Crystal  Space group  System  Functional  Remark  Result  experiment
Au2CdZn  P4/mmm  Cmmm starting structure  r2SCAN meta-GGA  -  formation energy -0.17 eV per atom  -
CuCNS  P63mc  -4.5% uniaxial strain along [11-20], other dimensions held  mBEEF  -  calculated band gap 2.39 eV  unstrained CuCNS (P63mc): band gap 3.6 eV
MgZnSiAl2  I4mm  -  rMS-RPBEl  -  density of states within about 0.2 eV of the Fermi level 0.307 states/eV per atom  -
ScMnPt2  P4/mmm  -3.6% (001) biaxial strain  TM  -  net magnetic moment 0.94 μB per atom  -
Zr3MoC4  I4/mmm  -  PET-MAD-S 1.6 (machine-learned potential)  -  bulk modulus 233 GPa  -
C7H4Cl2O  P21  -1.5% (001) biaxial strain  HISS  -  calculated band gap 4.18 eV  -
In7Te  Fm-3m  -1.6% uniaxial deformation along [111]  r2SCAN meta-GGA  -  calculated band gap 0.00 eV  -
Zr6RuRh  I4/mmm  -  r2SCAN+SOC  -  volume 20.2 Å³ per atom  -
C20H8Cl2Mn2O8S2  P-1  -  DD-RSH-CAM+SOC  -  calculated band gap 4.83 eV  -
alpha-WCl6  -  under 6 GPa pressure  r2SCAN+rVV10  -  hole mass (harmonic mean over directions) 0.605 m_e  -
HfTi2Cr2N5  R3m  R3m order with 30% unlike pairs  r2SCAN meta-GGA  not the ground state  density of states within about 0.4 eV of the Fermi level 0.296 states/eV per atom; spin polarisation near the Fermi level -7.99 %; largest spin moment on one atom 2.560 μB  -
TiZr3S4Se4  P3m1  -  rev-vdW-DF2  -  formation energy -1.47 eV per atom  -
Cs2BaSrTe2F2  P4mm  at 6 GPa  HSE06 hybrid DFT  -  change in volume -15.33 %  -
corundum-type In2S3  -  -0.5% uniaxial deformation along [11-20]  r2SCAN meta-GGA  -  mean electron effective mass 0.10 electron masses  -
Li3PSe4  Pmn21  -  HSE06 hybrid DFT  -  calculated smallest direct gap 3.016 eV; hole mass (harmonic mean over directions) 1.091 m_e  -
Si2H2Cl4  P21/c  -  PBEsol+D3  doubtful  mean electron effective mass 1.30 electron masses  -